Calculated properties

Sc4Ga2O in I4/mmm, tetragonal
functional: r2SCAN
heat of formation: -1.34 eV/atom

Rb3OI in P63/mmc, hexagonal
functional: r²SCAN+rVV10
magnetic moment per atom: 0.00 μ_B/atom

CaAu3In2 in Pnma, orthorhombic, nonmagnetic calculation
functional: r2SCAN
theoretical density: 10.18 g/cm3
cohesive energy Ec: 3.33 eV/atom
DOS(EF): 0.351 per eV per atom

Ag8Zn3NiSc4F28(01-1) in P-1, triclinic
functional: r2SCAN
specific surface energy: 0.48 J m⁻²

Mg2GaPN4(010) in Pc, monoclinic, against: CdTe
functional: band alignment (HSE06, as a correction to r²SCAN+rVV10)
barrier height for electron injection from CdTe (HSE06): 3.28 eV
HSE06 valence band offset (hole barrier) from CdTe: 0.03 eV
HSE06 limiting barrier height for carriers from CdTe: 0.03 eV

Sr16Co7InNb8O48 in Fm-3m
functional: r²SCAN+U
heat of formation: -2.81 eV/atom

Ga27As25N2 in P1, triclinic, neutral gallium vacancy
functional: r2SCAN
vacancy-induced change in total magnetic moment: 0.00 μ_B

Ho2Ta3Ge4 in P21/c, monoclinic
functional: r2SCAN
compression modulus: 148 GPa

Hg3TeSe2 in Cc, (010) surface
functional: r²SCAN+rVV10
ionization potential: 5.30 eV

Pb2ZrS4 in Pbam, orthorhombic
functional: DD-r²SCANH with spin-orbit coupling
calculated Eg: 1.55 eV

Zn2TaN3 in Cmc21, orthorhombic, nonmagnetic calculation
functional: HSE06
calculated Eg: 0.09 eV
measured: Zn2TaN3 (alloy, P63mc): band gap 2.4 eV (film, UV-Vis absorption)

BaMg5Cu2 in Immm, orthorhombic
functional: r2SCAN
volume: 23.8 Å^3/atom

ordered Ga0.5Al0.5P in P-4m2, tetragonal
functional: derived from r²SCAN, and from the RPA on the lowest face (on RPBE's orbitals, with r²SCAN's relaxation)
Griffith fracture toughness (RPA): 0.546 MPa √m

Al11O15N in P1, triclinic
functional: r2SCAN
rigidity modulus: 128 GPa
Young modulus: 322 GPa

La27Ir17Si in P1
functional: r2SCAN
heat of formation: -0.73 eV/atom

MgAg2Cd in Fm-3m
functional: r2SCAN
heat of formation: -0.16 eV/atom

rock-salt ytterbium monoxide, nonmagnetic calculation
functional: r²SCAN0
volume: 14.2 Å^3/atom
measured: YbO (Fm-3m): volume 14.35 Å³/atom (diffraction)

Ti4AlC3 in P63/mmc
functional: PBEsol
magnetic moment per atom: 0.00 μ_B/atom

RhSn2(111) in Cmce, orthorhombic
functional: RPBE
energy of hydrogen adsorption with the revised Perdew–Burke–Ernzerhof (RPBE) functional: -0.03 eV
RPBE adsorption energy of CO: -0.988 eV
RPBE adsorption energy of H relative to that of CO: 0.96 eV

Ba3YbTi4(PO4)8 in C2, no spin
functional: r²SCAN+U
volume: 13.5 Å^3/atom

LiUNbO6 in P21/c, monoclinic
functional: r2SCAN
rigidity modulus: 55 GPa
Young modulus: 140 GPa

Bi4Ti3O12 in Cc
functional: derived from HSE06, and from the study of self-trapping (r²SCAN, with the carrier's self-interaction removed), with any spin-orbit correction
calculated bandgap with any SOC correction, minus the depth of the electron polaron level: 2.62 eV

Ba3WN4(021) in Pbca, orthorhombic
functional: r2SCAN
ionization potential: 2.57 eV

KCd(CO3)F in P-6c2, hexagonal
functional: derived from HSE06, and from the study of self-trapping (r²SCAN+rVV10, with the carrier's self-interaction removed), with any spin-orbit correction
calculated bandgap with any SOC correction, minus the depth of the hole polaron level: 2.73 eV